TiSnS2Te2 (P3m1)
functional: HISS
calculated energy band gap: 0.00 eV

BaSrMg4Ag6 (P6/mmm), +3% biaxial strain in the (10-10) plane
functional: HISS
calculated energy band gap: 0.00 eV

CuIn3P2S2 (No. 115)
functional: HSE12
calculated energy band gap: 1.42 eV

Ba3Zr2PbO9 (No. 164), -2.25% equibiaxial strain in (0001), other strain components zero
functional: HSE06
calculated energy band gap: 4.94 eV

AgHf2Ti (P4/mmm)
functional: TASK
calculated energy band gap: 0.00 eV

CuGaSe2 (No. 121)
functional: HSE06
calculated energy band gap: 2.27 eV
experiment: CuGaSe2 (phase not stated): band gap = 1.65 eV (300 K, slightly Cu-poor, about 23% Cu)

Sc2BiTe (No. 12)
functional: optPBE-vdW
calculated energy band gap: 0.00 eV

PdO2 (No. 186), biaxial ε_∥ = +0.5%, (0001) plane
functional: M06-SX
calculated energy band gap: 3.04 eV

Hf2MoRu (P4/mmm)
functional: HSE06
calculated energy band gap: 0.00 eV

Cs2RbNa3As2 (No. 166)
functional: HSE06
calculated energy band gap: 0.62 eV

YSH (No. 194), in the YSeH lattice
functional: PBEsol
calculated energy band gap: 2.07 eV

MgI2 (No. 166)
functional: HSE06+D3(BJ)
calculated energy band gap: 4.23 eV

Hf2ZrN (Immm)
functional: optB86b-vdW
calculated energy band gap: 0.00 eV

Ca2SiGeO6 (No. 225)
functional: PBEsol
calculated energy band gap: 2.13 eV

HgSe (Pnma)
functional: r2SCANh
calculated energy band gap: 0.91 eV
experiment: HgSe (F-43m): band gap = 0.0 eV (zero-gap material)

Cu6ZnGa (P-6m2)
functional: HSE06
calculated energy band gap: 0.00 eV

WSSe (No. 164)
functional: HSE06+D3(BJ)
calculated energy band gap: 1.38 eV
experiment: WSSe (P3m1): optical gap = 1.89 eV (film, 1 layer, 4 K, reflectance contrast and photoluminescence)

Zr3Ti3SiAs2 (P-62m)
functional: PBEsol
calculated energy band gap: 0.00 eV

KAg3TiSe4 (No. 215)
functional: GW (G₀W₀@HSE06)
calculated energy band gap: 2.49 eV

TiCuSiP (P4/nmm), on the lattice of ZrCuSiP
functional: PBEsol
calculated energy band gap: 0.00 eV

In4AlN4Sb (R3m)
functional: HSE06
calculated energy band gap: 0.00 eV

Mg4TeSe3 (Pm-3m)
functional: HSE06
calculated energy band gap: 1.99 eV

GaBAs2 (R3m), at 7.5 GPa
functional: M08-SO
calculated energy band gap: 2.67 eV

AuCu2AsTe4 (No. 121)
functional: HSE03
calculated energy band gap: 0.00 eV

Ba5P4 (No. 64), biaxial ε_∥ = -1.5%, (001) plane
functional: GLLB-SC
calculated energy band gap: 2.26 eV

SbNO (No. 9), biaxial ε_∥ = +1%, (001) plane
functional: DD-r2SCANH
calculated energy band gap: 3.69 eV

TiVWSi6 (No. 42)
functional: HSE12s
calculated energy band gap: 0.00 eV

VNICl3 (P-1)
functional: r2SCANh
calculated energy band gap: 2.00 eV

Ac4Se3SCl4 (No. 215)
functional: PBEsol
calculated energy band gap: 3.33 eV

zincblende AlN, ε_[111] = +1.5%, uniaxial
functional: QSGW
calculated energy band gap: 5.68 eV
experiment: unstrained AlN (zincblende, F-43m): band gap = 5.4 eV (0 K)

AgZn2Ga (R3m), +1.12% shear strain between [1-100] and [11-20]
functional: r2SCAN
calculated energy band gap: 0.00 eV

InAl3Ga2N6 (No. 8)
functional: MN15-L
calculated energy band gap: 2.97 eV